{"compound": "As4In2SnZn", "space_group": "I-42m", "method": "r2SCAN", "volume [Å³/atom]": 26.9}
{"compound": "MoP3TaW", "space_group": "R3", "method": "GAM", "volume [Å³/atom]": 13.8}
{"compound": "MgTe", "space_group": "R3m", "system": "-1% biaxial strain in the (0001) plane", "method": "PET-OMat-S (machine-learned potential)", "volume [Å³/atom]": 34.1, "experiment": "unstrained MgTe (P63mc): volume = 33.00 Å³/atom (diffraction)"}
{"compound": "BeSe4Zn3", "space_group": "Pm", "method": "vdW-DF2", "volume [Å³/atom]": 23.7}
{"compound": "Si5Sn", "space_group": "P3m1", "system": "-1.5% biaxial strain in the (0001) plane", "method": "HSE06", "volume [Å³/atom]": 21.7}
{"compound": "CuIn3N2S2", "space_group": "P-4m2", "method": "r2SCAN", "volume [Å³/atom]": 18.2}
{"compound": "AsCs2PSr2", "space_group": "P4mm", "method": "PBEsol", "volume [Å³/atom]": 38.5}
{"compound": "Cd3S4Se2Zn3", "space_group": "P3m1", "method": "PBEsol", "volume [Å³/atom]": 23.0}
{"compound": "IrIn2", "space_group": "I4/mcm", "method": "optB88-vdW", "volume [Å³/atom]": 20.8}
{"compound": "WAl2", "space_group": "Cmcm", "system": "at 1.5 GPa", "method": "optB86b-vdW", "volume [Å³/atom]": 15.0}
{"compound": "WC-type SeZr", "space_group": "P-6m2", "method": "rMS-RPBEl", "volume [Å³/atom]": 20.0}
{"compound": "CaCdSi", "space_group": "P4/nmm", "method": "LDA", "volume [Å³/atom]": 21.5}
{"compound": "BrF3PdRbTl", "space_group": "Pm", "system": "+2% biaxial strain in the (001) plane", "method": "PBEsol", "volume [Å³/atom]": 22.8}
{"compound": "Ga2NSb", "space_group": "Pmc21", "system": "-1.2% uniaxial strain along [100]", "method": "PET-OMat-S (machine-learned potential)", "volume [Å³/atom]": 19.2}
{"compound": "N3WY", "space_group": "R3c", "system": "at 10 GPa", "method": "PBEsol", "volume [Å³/atom]": 11.4}
{"compound": "Ag2GaInSr", "space_group": "Imm2", "method": "PET-OMAD-S (machine-learned potential)", "remark": "doubtful: it relaxed to a cell whose proportions differ from the given one's by over 8%", "volume [Å³/atom]": 22.7}